Simulation summary

| Formula | Symmetry | Case | Theory | Remark | Result | measured |
|---|---|---|---|---|---|---|
| Bi2Sb4Se2Te7 | C2/m | +1.6% uniaxial strain along [010] | PBE+D3(BJ) | - | longest Sb bond length in the first coordination shell 3.102 Å; average strain perpendicular to the loading direction -0.542 % | - |
| SnPbSeTe | R3m | -1.2% isotropic strain within the (0001) plane | PET-OMat-S (machine-learned potential) | without LO-TO splitting | highest Γ-point phonon frequency 131 cm^-1 | - |
| Sc<sub>2</sub>S<sub>2</sub>Se | I-4m2 | - | LDA | - | calculated E<sub>g</sub> (direct) 0.372 eV | - |
| ZnCdTe<sub>2</sub> | P3m1 | -3% strain along the [11-20] axis, no transverse cell relaxation | r2SCAN | - | hole conductivity effective mass (directional harmonic mean) 0.262 m_e | - |
| Ca<sub>3</sub>SrF<sub>8</sub> | Pm-3m | uniaxially strained by +1% along [111] | PBEsol | - | lowest optical phonon frequency at Γ (imaginary shown as negative) 115.1 cm^-1; average ε<sub>∞</sub> 2.305; mean long-wavelength refractive index 1.518; signed birefringence (n<sub>ε</sub> − n<sub>ω</sub>) -0.002 | - |
| double perovskite cesium sodium indium chloride | - | -0.8% isotropic strain within the (001) plane | PBEsol | - | electron effective mass 0.42 m_e | - |
| SnO<sub>2</sub> (tin dioxide) | P6<sub>2</sub>22 | - | GW (G₀W₀@PBE) | - | calculated E<sub>g</sub> (direct) 4.013 eV | SnO2 (P42/mnm): band gap = 3.6 eV (bulk) |
| Pb<sub>7</sub>Zr<sub>10</sub> | P-31m | - | PBEsol | - | DOS within ~0.4 eV of E<sub>F</sub> 0.680 states/eV per atom | - |
| L12 GaFe<sub>3</sub> | Pm-3m | uniaxially strained by -2.4% along [001] | PBE | - | DOS within ~0.2 eV of E<sub>F</sub> 0.456 states/eV per atom; spin polarization near the Fermi level -33.97 %; maximum local spin moment 2.424 μB; E<sub>strain</sub> 0.909 meV/atom; uniaxial tensile stress (negative in compression) -1.010 GPa | unstrained GaFe3 (Fm-3m): ordered moment = 1.7 μB (for Fe) |
| AgMo | Cmme | - | PBE | - | DOS within ~0.2 eV of E<sub>F</sub> 0.609 states/eV per atom; average electron speed at the Fermi level 5.621 10⁵ m/s | - |
| WSeTe | P-6m2 | - | rev-vdW-DF2 | doubtful | calculated band gap 0.57 eV | - |
| ScYLa<sub>2</sub>O<sub>6</sub> | Amm2 | - | LDA | doubtful | hole conductivity effective mass (directional harmonic mean) 1.226 m_e | - |
| NaLiAu2Ge2 | Imm2 | +2.4% biaxial strain in the (100) plane | PET-OMat-S (machine-learned potential) | - | volume per atom 20.0 Å^3/atom | - |
| MoW<sub>3</sub>S<sub>4</sub>Te<sub>4</sub> | P3m1 | -1% isotropic strain within the (0001) plane | PBE0 | doubtful: the step to a band edge, which was taken from another method's bands, may not hold here | calculated band gap 0.94 eV | - |
| Al<sub>4</sub>NiPt<sub>3</sub> | R3 | - | LDA | - | heat of formation -0.98 eV atom⁻¹ | - |
| LaZn<sub>2</sub>SbO<sub>6</sub> | R-3 | - | revTPSS | - | calculated E<sub>g</sub> (direct) 2.943 eV | - |
| cubic perovskite strontium zirconate | - | - | r2SCAN | - | volume per atom 14.3 Å^3/atom | SrZrO3 (Pnma): volume = 13.79 Å³/atom (diffraction) |
| Ti<sub>3</sub>SiO<sub>8</sub> | C2/m | - | GFN1-xTB (tight binding) | - | volume per atom 8.9 Å^3/atom | - |
| YScN2 | P4/mmm | - | r2SCAN | - | hole conductivity effective mass (directional harmonic mean) 0.364 m_e; modulus of rigidity (Hill average) 142.7 GPa; E<sub>Hill</sub> 340.9 GPa; elastic stiffness constant C<sub>11</sub> 377.8 GPa; elastic stiffness constant C<sub>12</sub> 84.24 GPa | - |
| Ni8GeSi7 | Pm | +1.2% uniaxial strain along [001] | PBE | - | DOS within ~0.4 eV of E<sub>F</sub> 0.303 states/eV per atom; uniaxial tensile stress (negative in compression) 1.913 GPa | - |
| MnCoNi | P3m1 | - | PBEsol | doubtful | volume per atom 10.1 Å^3/atom | - |
| Mg2SnSiO6 | R3 | - | r2SCAN | doubtful: it includes the strain energy of another functional's geometry | heat of formation -2.64 eV atom⁻¹ | - |
| B1 silicon carbide | - | - | PBEsol | - | volume per atom 8.2 Å^3/atom | SiC (R3m): volume = 10.35 Å³/atom (diffraction) |
| Si3C5 | P-43m | -2.25% biaxial strain in the (001) plane | GW (G₀W₀@PBE) | - | calculated E<sub>g</sub> (direct) 1.956 eV | - |
| Au3InBi | P2/m | - | SevenNet-l3i5 (machine-learned potential) | - | volume per atom 23.8 Å^3/atom | - |
| SnGeSb<sub>4</sub>Te<sub>8</sub> | - | freestanding sheet | LDA | - | valence band maximum below the vacuum level 4.86 eV | - |
| rock-salt RbF | Fm-3m | -2% biaxial strain in the (110) plane | RPBE+D3 | - | E<sub>strain</sub> 3.099 meV/atom; mean biaxial stress (tension positive) -0.823 GPa | - |
| Sn<sub>3</sub>TiS<sub>3</sub>Se<sub>5</sub> | P3m1 | (0001) biaxial strain, ε<sub>∥</sub> = +1%, ε<sub>⊥</sub> = 0 | r2SCAN | - | hole conductivity effective mass (directional harmonic mean) 0.886 m_e | - |
| Ge2CO2 | - | sheet | PBEsol | - | calculated band gap 1.70 eV | - |
| monteponite (cadmium oxide) | - | +1.6% strain along the [110] axis, no transverse cell relaxation | PBE | without LO-TO splitting | highest Γ-point phonon frequency 235 cm^-1 | unstrained CdO (rocksalt, Fm-3m): highest zone-centre phonon = 262 cm⁻¹ (infrared measurements) |
| Al<sub>3</sub>NSb<sub>2</sub> | P3m1 | (0001) biaxial strain, ε<sub>∥</sub> = -3.6%, ε<sub>⊥</sub> = 0 | MACE-MPA-0 (machine-learned potential) | doubtful: it relaxed to a cell whose proportions differ from the given one's by over 8% | E<sub>strain</sub> 16.70 meV/atom; mean biaxial stress (tension positive) -3.620 GPa | - |
| AlIn<sub>5</sub>N<sub>6</sub> | P31m | - | PET-OMat-S (machine-learned potential) | - | heat of formation -0.20 eV atom⁻¹ | - |